Within PBEsol, RuW7 (space group Im-3m) (+0.8% uniaxial strain along [111]) is found to have a density of states within about 0.2 eV of the Fermi level of 0.694 states/eV per atom, an energy relative to the unstrained cell of 1.127 meV/atom and a uniaxial stress, positive in tension of 3.034 GPa. Within MACE-MPA-0 (machine-learned potential), NbRu4MoC6 (space group P-6m2) (+3% strain applied along the [0001] axis) is found to have an energy relative to the unstrained cell of 14.19 meV/atom and a uniaxial stress, positive in tension of 15.53 GPa. ordered ZnS0.4Se0.4Te0.2 (space group R3m) was studied in PBEsol, where its lattice constant a equals 3.969 Å, its lattice constant c equals 48.76 Å, its density equals 5.067 g/cm³ and its mean distance to the nearest neighbour equals 2.395 Å. Within PW91, a sheet of AgP2BiSe6 (+3% biaxial strain in its plane) is found to have an ionization energy of 5.76 eV. ZrWC2 (space group P-6m2) ((0001)-plane biaxial strain: +2.4%) was studied in PBE, where its density of states within about 0.2 eV of the Fermi level equals 0.633 states/eV per atom and its mean Fermi velocity equals 2.927 10⁵ m/s. Within HSE06, In2AlAs2Sb (space group Imm2) is found to have a calculated band gap of 0.69 eV. ZrMoTi2Si4 (space group Pmm2) was studied in PW91, where its calculated band gap equals 0.00 eV. Within PBE+D3(BJ), AlSn (space group P-6m2) is found to have a density of states within about 0.2 eV of the Fermi level of 0.395 states/eV per atom. Within PBEsol, Chevrel-phase LiMo6Se8 (under uniaxial strain of +3% in the [1-100] direction, other dimensions fixed) (remark: doubtful) is found to have a density of states within about 0.4 eV of the Fermi level of 0.553 states/eV per atom. Within PBE, AuInSe2 (space group P3m1) is found to have a formation energy of -0.27 eV per atom. Within CHGNet 0.3.0 (machine-learned potential), ordered Mn3Al0.5Ga0.5C (space group Fm-3m) (+0.8% strain applied along the [111] axis) is found to have an energy relative to the unstrained cell of 0.171 meV/atom and a uniaxial stress, positive in tension of 0.572 GPa. MoReS2Te2 (space group P-6m2) was studied in LDA (remark: doubtful: it includes the strain energy of another functional's geometry), where its formation energy equals -0.34 eV per atom. InGa3Se3S (space group P3m1) (at 4 GPa) was studied in PBE+D3(BJ), where its hole mass (harmonic mean over directions) equals 0.256 m_e. Within rSCAN, bismuth ferrite (space group R3c) (remark: not the ground state) is found to have a density of states within about 0.2 eV of the Fermi level of 0.323 states/eV per atom, a spin polarisation near the Fermi level of -32.08 % and a largest spin moment on one atom of 3.950 μB. As measured, it has an ordered moment of 3.9 μB (for Fe, give or take 0.2, including the spin that spreads onto neighbouring oxygen, at 5 K, by inelastic neutron scattering, on a single crystal). Within PET-OMAD-S (machine-learned potential), Ag6ZnSn (space group Pmm2) is found to have a bulk modulus of 98 GPa. Within PBE+D3(BJ), massicot (lead(II) oxide) (+6.75% shear deformation between [001] and [100]) is found to have an energy relative to the unstrained cell of 2.217 meV/atom and a shear stress of 0.562 GPa. Within r2SCAN+SOC, IrRhPt6 (space group P-6m2) (remark: doubtful: it includes the strain energy of another functional's geometry) is found to have a formation energy of 0.10 eV per atom. Within PBEsol, corundum-type In2O3 (space group R-3c) is found to have a lattice constant a of 5.501 Å, a lattice constant c of 14.50 Å, a density of 7.280 g/cm³ and a mean distance to the nearest neighbour of 2.125 Å. In experiments on it, a = 5.487, c = 14.51 Å (α, corundum) and the density is 7.31 g/cm³ (rhombohedral, calculated from the unit cell). Within PBE+D3, CdI2-type magnesium bromide (space group P-3m1) ((0001)-plane biaxial strain: +1%) is found to have an energy relative to the unstrained cell of 1.236 meV/atom and a mean in-plane stress, positive in tension of 0.732 GPa. arsenic pentafluoride (space group I4/m) (at 0.5 GPa) was studied in HSE06@PBE, where its calculated smallest direct gap equals 6.157 eV. ordered W0.75Mo0.25S2 (space group Imm2) (-1.5% strain applied along the [100] axis) was studied in PBE+D3(BJ), where its longest distance from W to its first shell of neighbours equals 2.411 Å and its mean transverse strain equals 0.251 %. ordered Sn0.125Ge0.75Si0.125 (space group P3m1) (-1.5% strain applied along the [0001] axis) was studied in PBEsol, where its volume equals 23.6 Å³ per atom. A sheet of SbI3 was studied in PET-MAD-S 1.6+D3(BJ) (machine-learned potential), where its mean in-plane Young's modulus of the sheet equals 14.79 N/m. KScSn2O6 (space group P4/mmm) was studied in PBEsol, where its lowest optical phonon at the zone centre (negative if imaginary) equals -266.5 cm⁻¹.